Simulation summary

[BLYP] AlAgPtRu [F-43m, #216]: DOS within ~0.2 eV of E_F = 0.980 states/eV per atom, avg. Fermi velocity v_F = 3.280 10⁵ m/s
[AM05] NbVCN [P4/nmm, #129]: DOS within ~0.2 eV of E_F = 0.553 states/eV per atom
[HSE06 hybrid DFT] PtV [Pm-3m, #221], at the lattice parameters of VRu (remark: doubtful): DOS within ~0.2 eV of E_F = 0.515 states/eV per atom, spin polarisation in the vicinity of the Fermi level = 64.09 %
[WC] MoTa2N3 [R32, #155], -1% [0001] uniaxial strain: DOS within ~0.2 eV of E_F = 0.386 states/eV per atom
[HSE06 hybrid DFT] TlCuPtMg [F-43m, #216]: DOS within ~0.2 eV of E_F = 0.250 states/eV per atom, avg. Fermi velocity v_F = 13.43 10⁵ m/s, G_H = 20.64 GPa, VRH Young's modulus = 58.20 GPa, stiffness matrix element C11 = 112.1 GPa, stiffness matrix element C12 = 105.6 GPa
[AM05] ordered W0.5Mo0.5Co [Cmmm, #65]: DOS within ~0.2 eV of E_F = 0.670 states/eV per atom, direction-averaged Drude plasma frequency = 6.367 eV, orientationally averaged ρλ figure of merit = 7.482 10⁻¹⁶ Ω m²
[HSE06 hybrid DFT] strontium tetrasulfide [P2/m, #10] (remark: doubtful: it relaxed to a cell whose proportions differ from the given one's by over 8%): DOS within ~0.2 eV of E_F = 0.287 states/eV per atom
[DFT (PBEsol)] Pd2Co3Fe [P2/m, #10]: DOS within ~0.2 eV of E_F = 1.040 states/eV per atom, spin polarisation in the vicinity of the Fermi level = -71.02 %, G_H = 73.83 GPa, VRH Young's modulus = 198.4 GPa, maximum local spin moment = 2.718 μ_B, ν_H = 0.343
[r2SCAN+D3(BJ)] Au2P2Se3S [P1, #1]: DOS within ~0.2 eV of E_F = 0.094 states/eV per atom
[PBEsol+SOC] Cr2Se3 [R-3c]: DOS within ~0.2 eV of E_F = 0.131 states/eV per atom, maximum local spin moment = 3.058 μ_B, maximum absolute local orbital moment = 0.004 μ_B; vs observed: Cr2Se3 (R-3): ordered moment 2.6 μB (for Cr, 6.5 K, quoted from the magnetic structure study of Adachi et al.)
[r2SCAN meta-GGA] ordered Hf0.5Ti0.5Ru [Fm-3m, #225], -1.2% isotropic strain within the (001) plane: DOS within ~0.2 eV of E_F = 0.193 states/eV per atom, avg. Fermi velocity v_F = 5.142 10⁵ m/s, strain energy per atom = 6.843 meV per atom, mean in-plane stress σ_∥ (positive = tensile) = -5.874 GPa
[TPSS] PdNb3 [P4/mmm, #123] (remark: doubtful): DOS within ~0.2 eV of E_F = 1.038 states/eV per atom